DFT results

crystal; space group; functional; result; expt.
TlGaTe2; I4/mcm; optB88-vdW; "lattice constant a 8.548 Å; lattice constant c 6.939 Å"; a = 8.429 Å
InPd2Zr; Fm-3m; AM05; lattice constant a 6.528 Å; a = 6.569 Å (polycrystal, 295 K, powder X-ray diffraction)
perovskite KZnF3; Pm-3m; PBE+D3; lattice constant a 4.096 Å; a = 4.06 Å (E2_1 (perovskite type))
2H-Se2W; P6_3/mmc; r²SCAN+D4; "lattice constant a 3.303 Å; lattice constant c 13.226 Å"; a = 3.28, c = 12.98 Å (hexagonal)
I3Zr; Pmmn; LAK; "lattice constant a 6.798 Å; lattice constant b 13.007 Å; lattice constant c 7.521 Å"; a = 6.679, b = 12.594, c = 7.292 Å (293 K, diffraction, on the paper's own axes)
orthorhombic O3PrSc; -; r²SCAN+rVV10; "lattice constant a 5.795 Å; lattice constant b 8.029 Å; lattice constant c 5.605 Å"; a = 5.78, b = 8.024, c = 5.607 Å (orthorhombic perovskite, Pnma setting, powder X-ray diffraction, on the paper's own axes)
Cr3C2; Pnma; SCAN; "lattice constant a 5.537 Å; lattice constant b 2.785 Å; lattice constant c 11.454 Å"; a = 5.533, b = 2.829, c = 11.472 Å (diffraction, on the paper's own axes)
rock-salt SrTe; Fm-3m; PBE0; lattice constant a 6.698 Å; a = 6.65 Å (rock salt)
D022 VPt3; I4/mmm; PBE; "lattice constant a 3.887 Å; lattice constant c 7.922 Å"; a = 3.86 Å (TiAl3 type (DO22))
Nb2O15Pb2Se4; C2/c; r²SCAN+rVV10; "lattice constant a 26.543 Å; lattice constant b 6.976 Å; lattice constant c 7.647 Å; cell angle β 94.26 degrees"; -
Br2Hg3Se2; C2/m; vdW-DF2; "lattice constant a 18.750 Å; lattice constant b 9.830 Å; lattice constant c 10.229 Å; cell angle β 90.59 degrees"; a = 17.529, b = 9.408, c = 9.775 Å (on the paper's own axes)
KNbO3; Pm-3m; rev-vdW-DF2; lattice constant a 4.006 Å; a = 4.007 Å (perovskite, single lattice constant given, cubic cell implied)
OTeTh; P4/nmm; vdW-DF-cx; "lattice constant a 4.118 Å; lattice constant c 7.515 Å"; a = 4.11, c = 7.52 Å
BaO11Ti5; P2_1/c; HSEsol; "lattice constant a 7.464 Å; lattice constant b 13.938 Å; lattice constant c 9.844 Å; cell angle β 130.25 degrees"; -
1T-PdTe2; -; LDA; "lattice constant a 4.010 Å; lattice constant c 5.037 Å"; a = 4.04, c = 5.11 Å (hexagonal)
TlHgCl3; Pnma; optB86b-vdW; "lattice constant a 9.024 Å; lattice constant b 4.314 Å; lattice constant c 14.083 Å"; a = 9.16, b = 4.355, c = 14.04 Å (powder X-ray diffraction, on the paper's own axes)